| crystal | symmetry | system | theory | result | expt. |
|---|---|---|---|---|---|
| orthorhombic GeSe6Si2 | Fdd2 | start: r²SCAN | GW (G₀W₀@r2SCAN) | computed band gap 3.34 eV | - |
| celsian (Al2BaO8Si2) | - | - | r²SCAN | volume 14.2 Å³ per atom | Al2BaO8Si2 (P21/c): volume 14.35 Å³/atom (diffraction) |